Compound; Symmetry; Case; experiment; Method; Remark; Result
SbVS4; P-6m2; Mo-for-vanadium substitution (Mo_V), 1 in 4; -; PBE+D3(BJ); -; substitutional energy 0.13 eV
CdMg4ZnSe6; P3m1; -; -; r2SCAN+D4; -; atomic volume 25.9 Å³ per atom
In2TeS; -; atomically thin sheet; -; GGA-PBEsol; doubtful; EA 4.19 eV
Ga4Al3As7; R3m; Sn-for-Al substitution (SnAl) (site 2 of 3), 1 in 9; -; LDA; doubtful; "M_tot per cell 0.000 μB; highest spin moment of any atom 0.000 μB"
BiSb3Se3Te3; Cm; atomically thin sheet, 2 layers; -; HSE; doubtful: the step to a band edge, which was taken from another method's bands, may not hold here; calculated electronic band gap 0.23 eV
Co2PBr(11-20); P-6m2; 4.9 Å film; -; GGA-PBE; -; surface energy γ 0.53 J/m2
Sn2SeTe; R-3m; -; -; SevenNet-0 (machine-learned potential); -; atomic volume 30.2 Å³ per atom
B2CS; -; atomically thin sheet; -; HSE06@PBE; doubtful; ionization potential (IP) 5.32 eV
SnSSe; P63mc; sheet, 4 layers; -; LDA; -; cleavage energy E_cl 0.20 J/m2
TiSiO4(100); Cmmm; 9.4 Å film; -; GGA-PBE; -; "avg. NN distance r_NN 1.791 Å; separation of the film's two opposite outermost atomic planes 8.780 Å; shortest interatomic distance d_min 1.699 Å"
Al3AsSb2(11-20); P3m1; 10.6 Å film; -; GGA-PBE; -; ionization potential (IP) 4.79 eV
IrPtCoAl3; P4mm; -; -; GGA-PBEsol; -; DOS within ~0.2 eV of E_F 0.380 states/eV per atom
MgGeN2(11-20); R3m; 9.6 Å film; -; LDA; doubtful: it includes the strain energy of another functional's geometry; surface energy γ 1.38 J/m2
zinc-blende ZnS; F-43m; (110) surface, 11.6 Å film; ionisation energy 7.5 eV ((110) face, photoemission); HSE06@PBE; -; ionization potential (IP) 6.90 eV
PtO2; P6_3mc; atomically thin sheet, 1 layer; -; PBE0@PBE; -; ionization potential (IP) 8.62 eV
ZnSe; -; (110) thin film, about 12 Å thick, with S for the outermost Se; -; GLLB-SC; -; calculated minimum vertical band gap 2.809 eV
TlF-I; -; -; -; LDA; -; calculated electronic band gap 2.74 eV
α-SnO; -; atomically thin sheet, 4 layers; -; PBE+D3(BJ); -; cleavage energy E_cl 0.59 J/m2
AlBP2; -; atomically thin sheet; -; PBE+D4; -; average two-dimensional elastic modulus E_2D 84.99 N/m
Ta2CN; P3m1; (11-20) surface, 4.8 Å film; -; GGA-PBEsol; -; "avg. NN distance r_NN 2.014 Å; separation of the film's two opposite outermost atomic planes 3.493 Å; shortest interatomic distance d_min 1.995 Å"
Ga3Al2P2As3(11-20); R3m; 8.0 Å film; -; SCAN; -; ionization potential (IP) 5.46 eV
AgAu4CuSn6; R3; -; -; LAK; -; calculated electronic band gap 0.00 eV
HfSnGeSi3N8; Pm; -; -; GLLB-SC; doubtful; hole effective mass (harmonic mean over directions) 1.592 m_e
WSTe; R3m; atomically thin sheet, 1 layer; -; HSEsol; doubtful; EA 4.37 eV
AgCuS; Pnma; (010) surface, 4.0 Å film; -; r²SCAN; -; EA 2.85 eV
InAlSb2(11-20); P3m1; 9.1 Å film; -; LDA; -; calculated minimum vertical band gap 1.232 eV
TaCu(11-20); R-3m; 6.9 Å film; -; WC; doubtful: it includes the strain energy of another functional's geometry; surface energy γ 2.16 J/m2
TiHfCN; R3m; (11-20) surface, 4.7 Å film; -; GGA-PBE; -; DOS within ~0.2 eV of E_F 0.347 states/eV per atom
CsKAgSbCl6; F-43m; -; -; GGA-PBE; -; "one-third of the trace of the high-frequency dielectric tensor 4.621; isotropically averaged refractive index n(λ → ∞) 2.150; optical anisotropy Δn (n_e − n_o) 0.000"
Hf5Si3; P6_3/mcm; Nb-for-Hf substitution (NbHf) (15-fold site), 5% Nb; -; GGA-PBE; -; "lattice constant a 7.880 Å; c-axis lattice parameter 5.494 Å; ⟨d_NN⟩ (dopant site, 15-fold coordination) 3.162 Å; change in cell volume per atom -0.555 %"
CuAlSSe; Cm; under -2.25% of biaxial strain in the (11-20) plane (on the ordered crystal's own axes); -; GGA-PBE; -; "lattice constant a 6.573 Å; lattice parameter b 3.936 Å; c-axis lattice parameter 6.650 Å"
B2 CoAl(110); -; 10.0 Å film; -; PW91; -; DOS within ~0.2 eV of E_F 0.588 states/eV per atom